{"formula": "AgIn3P2Te2", "sg": "P-4m2, No. 115", "xc": "r2SCAN+rVV10", "density [g/cm³]": 5.47, "energy above competing phases [meV/atom]": 25, "cohesive energy [eV/atom]": 3.22}
{"formula": "VO2 (vanadium(IV) oxide)", "sg": "C2, No. 5", "xc": "r2SCAN+U, at 300 K with vibrations", "volume at 300 K with vibrations by r2SCAN+U [Å³ per atom]": 11.45, "observed": "VO2 (P21/c): volume 9.79 Å³/atom (diffraction)"}
{"formula": "ZrTiSi2", "sg": "Pmn21", "xc": "r2SCAN", "density [g/cm³]": 5.00, "energy above competing phases [meV/atom]": 20, "cohesive energy [eV/atom]": 5.79, "states at Fermi level [per eV per atom]": 0.24}
{"formula": "TaW5(100) surface", "sg": "Cmmm, No. 65", "xc": "r2SCAN", "surface energy [J/m²]": 3.45}
{"formula": "NaMn2Mo2O10H3", "sg": "C2/m, No. 12", "xc": "r2SCAN+U", "bulk modulus [GPa]": 57}
{"formula": "PbAl2Te4", "sg": "P4/nbm, No. 125", "xc": "r2SCAN+rVV10", "volume [Å³ per atom]": 32.0}
{"formula": "Ga4SnSb2S", "sg": "I-42m, No. 121", "xc": "HSE06", "theoretical band gap [eV]": 0.75}
{"formula": "GaAlO3", "sg": "Pna2_1, No. 33", "xc": "HSE06", "lattice thermal conductivity in its best direction at 300 K by the Boltzmann equation in HSE06 [W/(m K)]": 4.52}
{"formula": "CaRu2C2", "sg": "Fddd, No. 70", "xc": "fully quasi-harmonic phonons in HSE06 (with r2SCAN's k-mesh correction)", "mean linear thermal expansion at 300 K in the full quasi-harmonic approximation by HSE06 [10⁻⁶/K]": 5.4}
{"formula": "PbSe3", "sg": "P2_1/m, No. 11", "xc": "AMSET (on r2SCAN's bands)", "mobility of electrons in the photodiode [cm²/(V s)]": 40.0, "mobility of holes in the photodiode [cm²/(V s)]": 10.2}
{"formula": "W3CoB3(130) surface", "sg": "Cmcm, No. 63", "case": "no spin", "xc": "r2SCAN", "work function [eV]": 4.88}
{"formula": "Sc4Ga2O", "sg": "I4/mmm, No. 139", "xc": "Boltzmann equation in the hybrid HSE06", "share of the lattice thermal conductivity that is tunnelling between modes at 300 K by the Boltzmann equation in HSE06 [%]": 3.04, "mean width of the phonons, as a share of their frequency, in HSE06 at 300 K [%]": 1.9}
{"formula": "GaTi3N2", "sg": "P6_3/mmc, No. 194", "xc": "r2SCAN", "formation energy [eV per atom]": -1.53}
{"formula": "Rh2InGe", "sg": "P21/c", "xc": "phonons alone in r2SCAN, at 300 K", "mean free path of electrons at 300 K in r2SCAN, with any correction for spin-orbit coupling [nm]": 6.4, "phonon-limited resistivity at 300 K in r2SCAN, with any correction for spin-orbit coupling [μΩ cm]": 31.49}
{"formula": "Ni2GeO4 (nickel orthogermanate)", "sg": "Pnma, No. 62", "xc": "r2SCAN+U", "formation energy [eV per atom]": -1.54}
{"formula": "Sc4Pt3Al16", "sg": "P4/mmm", "case": "(101) surface", "xc": "r2SCAN", "surface energy [J/m²]": 1.49}
{"formula": "Bi4SeS2", "sg": "R-3m, No. 166", "xc": "Meep, on r2SCAN+rVV10", "wire-grid extinction ratio at 193 nm [dB]": 4.5, "wire-grid transmittance at 193 nm [%]": 19}
{"formula": "Ba2MgGe2O7", "sg": "P-42_1m, No. 113", "xc": "the Bethe-Salpeter equation (on r2SCAN's bands, from G0W0's gap), with any spin-orbit correction", "photon energy of the first bright exciton, with its try's spin-orbit shift [eV]": 5.99}
{"formula": "Rb2Se2O5 (rubidium diselenite)", "sg": "C222_1, No. 20", "xc": "HSE06+D3", "theoretical band gap [eV]": 3.49}
{"formula": "Sc6Co5(100) surface", "sg": "Immm, No. 71", "xc": "r2SCAN", "surface energy [J/m²]": 1.75}
{"formula": "Mg7In5", "sg": "C2/m, No. 12", "xc": "anisotropic Eliashberg theory in r2SCAN", "superconducting temperature by anisotropic Eliashberg theory in r2SCAN, with any correction for spin-orbit coupling [K]": 1.0}
{"formula": "SrV2O5", "sg": "Pmmn, No. 59", "xc": "r2SCAN", "shear modulus [GPa]": 46, "Young's modulus [GPa]": 113}
{"formula": "Fe14CoAl", "sg": "Cmmm", "case": "(021) surface", "xc": "r2SCAN", "surface energy [J/m²]": 2.54}
{"formula": "Pb2ZrTiO6 (lead zirconate titanate 50/50)", "sg": "P4mm, No. 99", "case": "(101) facet", "xc": "r2SCAN", "surface energy [J/m²]": 0.99}